Simulation summary

Task: estimate the DFT (PBE) result for GaAs (+1% biaxial strain in the (110) plane) (remark: doubtful: it includes the strain energy of another functional's geometry).
Answer: strain energy per atom -4.015 meV/atom

Task: estimate the PW91 result for RbAuSe (Cmcm) (+0.8% biaxial strain in the (100) plane).
Answer: me* 0.49 mₑ

Task: estimate the DFT (PBEsol) result for CdAl2Te4 (Fd-3m).
Answer: computed smallest direct gap 0.719 eV

Q: What does DFT (PBE) give for Ba4MgZr5O15 (Cmmm)?
A: The E_form is -3.12 eV/atom.

Task: estimate the DFT (PBE) result for γ-Fe2SiO4 (Fd-3m).
Answer: average volume per atom 10.0 Å^3/atom
When it is measured, the volume is 9.98 Å³/atom (296 K, diffraction).

Task: estimate the optB88-vdW result for LiNbO2 (P63/mmc) (-2% biaxial strain in the (11-20) plane).
Answer: computed smallest direct gap 1.531 eV

Task: estimate the HSE06@PBE result for Ga4TeSeS2 (P3m1) (+1.6% biaxial strain in the (0001) plane).
Answer: computed Eg 1.04 eV

Q: What does r²SCAN+rVV10 give for ordered Cd0.5Zn0.5O (Cm) (started as Cm (form 2)) (remark: doubtful: it includes the strain energy of another functional's geometry)?
A: The relative energy ΔE vs. Cm (form 1) is -6.35 meV/atom.

Task: estimate the DFT-LDA result for anti-Ruddlesden-Popper Ca4Sb2O (I4/mmm).
Answer: Hill-averaged shear modulus GH 38.83 GPa, Hill-averaged Young's modulus 94.83 GPa, elastic constant C11 120.5 GPa, elastic constant C12 26.16 GPa and elastic constant C13 28.37 GPa

Q: What does r2SCAN meta-GGA give for Si8GeCSn6 (Cm) (+2.4% uniaxial strain along [001])?
A: The density of states within about 0.4 eV of the Fermi energy is 0.178 states/eV per atom.

Task: estimate the DFT-LDA result for TiNiGeV (Pmn2_1).
Answer: computed Eg 0.00 eV

Task: estimate the PET-MAD-S 1.6+D3(BJ) (machine-learned potential) result for SnHf3O8 (Cmmm).
Answer: average volume per atom 12.4 Å^3/atom